First-principles data

[r²SCAN] ZnTiF6 (#225), (001) biaxial strain, ε = -1.5%: ε(0) = 7.9
[MACE-MPA-0 (machine-learned potential)] SrO2 (Immm): volume per atom = 15.7 A^3/atom; vs experiment: SrO2 (I4/mmm): volume 13.76 Å³/atom (diffraction)